Simulation summary

C4H9PO4S (No. 7) | HSE06+D3 | cell length a: 7.132 Å | unit-cell parameter b: 5.167 Å | unit-cell parameter c: 13.22 Å | ρ: 1.472 g/cc | avg. NN distance rNN: 1.245 Å | cell angle beta (conventional cell): 121.5 °
Ni8PdAuSn2 (P-1) | r²SCAN | cell length a: 4.512 Å | unit-cell parameter b: 5.985 Å | unit-cell parameter c: 6.518 Å | ρ: 10.85 g/cc | avg. NN distance rNN: 2.563 Å | minimum first-shell distance around Au: 2.588 Å
PbSe5Sn4 (No. 12) | r²SCAN | cell length a: 14.19 Å | unit-cell parameter b: 4.278 Å | unit-cell parameter c: 10.48 Å | ρ: 6.456 g/cc | avg. NN distance rNN: 3.002 Å | cell angle beta (conventional cell): 119.5 °
CoPd2Pt (No. 119) | PBEsol | cell length a: 3.804 Å | unit-cell parameter c: 7.637 Å | ρ: 14.03 g/cc | avg. NN distance rNN: 2.690 Å | minimum nearest-neighbour distance for Pt: 2.690 Å
BaSr3SeTe3 (Amm2), +2% biaxial strain in the (010) plane | HSE06 | cell length a: 4.809 Å | unit-cell parameter b: 13.32 Å | unit-cell parameter c: 9.635 Å | ρ: 4.637 g/cc | avg. NN distance rNN: 3.299 Å | minimum first-shell distance around Ba: 3.386 Å
Sn3GeO8 (Pmmm), +0.5% biaxial strain in the (010) plane | r²SCAN | cell length a: 3.148 Å | unit-cell parameter b: 6.582 Å | unit-cell parameter c: 6.696 Å | ρ: 6.662 g/cc | avg. NN distance rNN: 1.995 Å | minimum first-shell distance around O: 1.928 Å
ordered TiGe0.4Si0.6 (No. 10) | r²SCAN | cell length a: 6.757 Å | unit-cell parameter b: 2.783 Å | unit-cell parameter c: 8.163 Å | ρ: 5.234 g/cc | avg. NN distance rNN: 2.709 Å | cell angle beta (conventional cell): 104.3 °
Au3InSb2 (Cmcm), +2% uniaxial strain along [100] | r²SCAN | cell length a: 13.45 Å | unit-cell parameter b: 7.492 Å | unit-cell parameter c: 5.577 Å | ρ: 11.22 g/cc | avg. NN distance rNN: 2.825 Å | minimum first-shell distance around In: 2.884 Å
Au4In3Sb3 (No. 156), +2% (0001) biaxial strain | r²SCAN | cell length a: 4.677 Å | unit-cell parameter c: 13.02 Å | ρ: 10.08 g/cc | avg. NN distance rNN: 2.829 Å | minimum first-shell distance around Au: 2.761 Å | maximum distance from Au to its first-shell neighbors: 3.223 Å
Co2CuSn2 (No. 51) | PBEsol | cell length a: 5.168 Å | unit-cell parameter b: 4.066 Å | unit-cell parameter c: 7.077 Å | ρ: 9.353 g/cc | avg. NN distance rNN: 2.529 Å
tetragonal BaMoO4 | HSE06 | cell length a: 5.622 Å | unit-cell parameter c: 12.78 Å | ρ: 4.887 g/cc | avg. NN distance rNN: 1.928 Å | minimum first-shell distance around O: 1.762 Å | maximum distance from O to its first-shell neighbors: 1.762 Å [measured: a = 5.56, c = 12.76 Å (scheelite), density 4.87 g/cm³ (scheelite, X-ray density, X-ray diffraction)]
Cu2HgS2Se2Sn (No. 42) | r²SCAN | cell length a: 8.092 Å | unit-cell parameter b: 8.103 Å | unit-cell parameter c: 11.21 Å | ρ: 6.038 g/cc | avg. NN distance rNN: 2.391 Å
BeCd5Te6 (No. 156), +1.2% (11-20) biaxial strain | r²SCAN | cell length a: 4.547 Å | unit-cell parameter c: 22.79 Å | ρ: 5.508 g/cc | avg. NN distance rNN: 2.750 Å | minimum first-shell distance around Cd: 2.822 Å | maximum distance from Cd to its first-shell neighbors: 2.852 Å
MgGe2I6 (C2/m) | r2SCAN+rVV10 | cell length a: 18.41 Å | unit-cell parameter b: 4.200 Å | unit-cell parameter c: 8.479 Å | ρ: 4.853 g/cc | avg. NN distance rNN: 2.958 Å | cell angle beta (conventional cell): 103.7 °
C2H7N3O2 (No. 2), at a pressure of 4 GPa | HSE06+D3 | cell length a: 4.036 Å | unit-cell parameter b: 6.138 Å | unit-cell parameter c: 8.177 Å | ρ: 1.813 g/cc | avg. NN distance rNN: 1.122 Å | minimum first-shell distance around N: 1.027 Å [measured: C2H7N3O2 (P-1): a = 4.345, b = 6.295, c = 8.543 Å (single crystal, 293 K, single-crystal X-ray diffraction, on the paper's own axes)]
CrF6Ni (No. 148) | r²SCAN | cell length a: 4.900 Å | unit-cell parameter c: 13.16 Å | ρ: 4.089 g/cc | avg. NN distance rNN: 1.851 Å
Ge4Ni4Pt3 (No. 156), +1.6% [0001] uniaxial strain | r²SCAN | cell length a: 3.937 Å | unit-cell parameter c: 11.69 Å | ρ: 11.76 g/cc | avg. NN distance rNN: 2.400 Å | minimum first-shell distance around Pt: 2.425 Å | maximum distance from Pt to its first-shell neighbors: 2.936 Å
Cd5PbSe4Te2 (No. 156) | r²SCAN | cell length a: 4.478 Å | unit-cell parameter c: 22.59 Å | ρ: 5.674 g/cc | avg. NN distance rNN: 2.719 Å
Pd2Ti (No. 139), at a pressure of 15 GPa | r²SCAN | cell length a: 3.173 Å | unit-cell parameter c: 8.485 Å | ρ: 10.14 g/cc | avg. NN distance rNN: 2.615 Å | minimum first-shell distance around Ti: 2.615 Å | maximum distance from Ti to its first-shell neighbors: 3.173 Å [measured: Pd2Ti (MoSi2 type, I4/mmm) at ambient pressure: a = 3.24, c = 8.48 Å]
Cs2Te5 (No. 12) | r²SCAN | cell length a: 12.30 Å | unit-cell parameter b: 9.591 Å | unit-cell parameter c: 5.850 Å | ρ: 4.904 g/cc | avg. NN distance rNN: 3.142 Å | cell angle beta (conventional cell): 117.5 °
ordered CdMnS0.5Se1.5 (No. 1), +1.2% [001] uniaxial strain | r²SCAN | cell length a: 4.159 Å | unit-cell parameter b: 6.833 Å | unit-cell parameter c: 7.365 Å | ρ: 4.789 g/cc | avg. NN distance rNN: 2.526 Å | minimum first-shell distance around S: 2.455 Å
Al5Fe4Ir (No. 123) | PBEsol | cell length a: 2.883 Å | unit-cell parameter c: 14.31 Å | ρ: 7.683 g/cc | avg. NN distance rNN: 2.479 Å
CrMg3O6 (No. 146) | r²SCAN | cell length a: 5.062 Å | unit-cell parameter c: 13.41 Å | ρ: 3.698 g/cc | avg. NN distance rNN: 1.879 Å
SbY2 (No. 129) | r²SCAN | cell length a: 4.482 Å | unit-cell parameter c: 8.451 Å | ρ: 5.859 g/cc | avg. NN distance rNN: 3.136 Å